DFT results

A15 Mo3Al (space group Pm-3n), +0.75% biaxial strain in the (111) plane
functional: DFT-PBEsol
atomic volume: 15.0 Å^3/atom

Cd5BeSe6 (space group #156)
functional: DFT-PBEsol
enthalpy of formation: -0.53 eV atom⁻¹

Ru3NiGa4 (space group R-3m)
functional: DFT-r2SCAN
crystallographic density Dx: 10.11 g/cc
average distance from each atom to its closest neighbor: 2.540 Å
lattice parameter a: 4.204 Å
unit cell dimension c: 20.64 Å
average distance from the Ni site to its 14 nearest neighbors: 2.728 Å

Ti3Pt4 (space group I4/mmm), on the lattice of Ti3Cu4
functional: rMS-RPBEl
N(E) within ~0.2 eV of EF: 0.750 states/eV per atom

CoPtSi2 (space group Pmc21)
functional: SevenNet-l3i5 (machine-learned potential)
enthalpy of formation: -0.61 eV atom⁻¹

La2NiAlO6 (space group R-3), no spin
functional: DFT-r2SCAN
atomic volume: 11.1 Å^3/atom

Hf4Y3LaO14 (space group #166), -1% biaxial strain in the (0001) plane
functional: TPSSh
computed Eg: 4.61 eV

IrFeHf2 (space group #123)
functional: MACE-MPA-0 (machine-learned potential)
lowest zone-centre optic mode frequency (negative when imaginary): 76.20 cm^-1

Sn3Ru2La3 (space group #12)
functional: MS-B86bl
atomic volume: 25.7 Å^3/atom

A-type Lu2O3 (space group P-3m1)
functional: DFT-r2SCAN
atomic volume: 12.8 Å^3/atom
experiment: Lu2O3 (I213): volume = 14.02 Å³/atom (diffraction)

Sn2PtPdS6 (space group #8)
functional: rev-vdW-DF2
conduction-band effective mass: 0.42 mₑ

NbTaSc2O8 (space group #3)
functional: optB88-vdW
conduction-band effective mass: 2.01 mₑ

PbSn3 (space group #122)
functional: DFT-r2SCAN
lattice parameter a: 8.451 Å
unit cell dimension c: 6.488 Å
crystallographic density Dx: 8.075 g/cc
average distance from each atom to its closest neighbor: 3.048 Å

PbCo2Mg2 (space group #127)
functional: DFT-PBEsol
transverse wave speed cT in a polycrystalline solid: 2.102 km s⁻¹
θD from the mean sound velocity: 273.4 K

K2InBiBr6 (space group R3)
functional: TM
atomic volume: 37.6 Å^3/atom

Ni3Pt2Mo3Mn2 (space group #123)
functional: DFT-PBEsol
N(E) within ~0.2 eV of EF: 0.867 states/eV per atom
spin polarization around the Fermi energy: -8.35 %
modulus of rigidity (Hill average): 111.1 GPa
Young's modulus (Voigt–Reuss–Hill average): 284.4 GPa
C11: 397.8 GPa
C12: 79.84 GPa

Ta4C5 (space group #87)
functional: DFT-r2SCAN
atomic volume: 12.1 Å^3/atom

GaCu8 (space group #139), +1% uniaxial strain along [001]
functional: DFT-r2SCAN
mean strain normal to the load axis: -0.416 %

Al3Cu2Pt (space group #123)
functional: DFT-r2SCAN
enthalpy of formation: -0.48 eV atom⁻¹

Ir2CoNi13 (space group #123)
functional: MACE-MPA-0 (machine-learned potential)
lowest zone-centre optic mode frequency (negative when imaginary): -107.5 cm^-1

In2AgSn2Co3 (space group #160), on the lattice of Co3Ni2AgIn2
functional: r2SCAN+rVV10
N(E) within ~0.2 eV of EF: 0.518 states/eV per atom
spin polarization around the Fermi energy: -35.39 %
highest spin moment of any atom: 0.980 μ_B

CoZrO3 (space group R-3)
functional: rMS-RPBEl
magnetic moment: 0.60 μ_B/atom

ZnO (space group #156)
functional: DFT-PBEsol
conduction-band effective mass: 0.12 mₑ
experiment: ZnO (phase not stated): electron mass = 0.27 m_e (4 K)

Sn2CdTe3 (space group #139)
functional: vdW-DF2
remark: doubtful: it includes the strain energy of another functional's geometry
enthalpy of formation: -0.21 eV atom⁻¹

FeRuP4 (space group #10)
functional: DFT-PBEsol
remark: without LO-TO splitting
maximum zone-center phonon frequency (no LO-TO splitting): 501 cm^-1

Sb2RuTiO6 (space group #12)
functional: MACE-MPA-0 (machine-learned potential)
atomic volume: 13.1 Å^3/atom

Ba2HfZrF12 (space group C222), +1.5% biaxial strain in the (100) plane, other dimensions held
functional: DFT-HSE06
average distance from each atom to its closest neighbor: 2.159 Å
shortest Zr–X distance (X in the first shell): 2.042 Å
longest center-to-vertex distance in the Zr coordination polyhedron: 2.239 Å

AgCr3Se8 (space group #12), spins alternating (010) planes
functional: r2SCAN+rVV10
magnetic moment: 0.00 μ_B/atom

PtI2Br (space group #15), +2% biaxial strain in the (001) plane
functional: r2SCAN0
computed Eg: 1.85 eV

Hg2CdMgSe4 (space group #156), P3m1 order with 10% unlike pairs
functional: PET-OMat-S (machine-learned potential)
atomic volume: 29.6 Å^3/atom

Ni7W (space group #225), +0.8% uniaxial strain along [111]
functional: LDA (VWN)
remark: doubtful
magnetic moment: 0.00 μ_B/atom

In2CaO4 (space group #227)
functional: MACE-MPA-0 (machine-learned potential)
enthalpy of formation: -2.15 eV atom⁻¹